## monoclinic Na3 Sc1 Se5 Zr1 (space group No. 8)
vdW-DF3-opt2 results
enthalpy of formation: -1.42 eV per atom

## cubic Li1 Pd1 Tl1 Zr1 (space group No. 216)
r2SCAN+rVV10 results
crystallographic density Dx: 9.81 g/cc
energy above the convex hull of competing phases: 14 meV atom⁻¹
cohesive energy Ec: 4.07 eV per atom

## rhombohedral Lu2 P2 S1 Zn1 (space group No. 160)
HSE06 results
calculated Eg: 0.69 eV

## chalcopyrite CuGaS2 (space group I-42d)
r2SCAN+rVV10 results
V/N: 18.4 Å³ per atom
expt.: volume 18.75 Å³/atom (diffraction)

## hexagonal Cl1 Fe1 H1 O1 (space group No. 186)
r2SCAN+rVV10 results
V/N: 12.7 Å³ per atom

## trigonal Ca1 F6 Fe1 Na1 (space group No. 163)
r2SCAN+U results
V/N: 13.6 Å³ per atom

## tetragonal Ba1 H1 In1 O2 (space group No. 123)
r2SCAN results
V/N: 14.5 Å³ per atom

## Dy2S3 (space group R32)
r2SCAN results
enthalpy of formation: -2.31 eV per atom

## Ag3FeSc3RhO9 (space group Pmm2)
r2SCAN+U results
total magnetic moment per atom: 0.00 μ_B/atom

## MnSeO4 (space group Cmcm)
r2SCAN+U+rVV10 results
total magnetic moment per atom: 0.00 μ_B/atom

## BiAsO4 (space group I41/amd)
HSE06 results
calculated Eg: 4.86 eV

## monoclinic Cu1 Ga1 O6 Pr2 (space group No. 14)
HSE06 results
remark: 4f levels left out
calculated Eg: 2.16 eV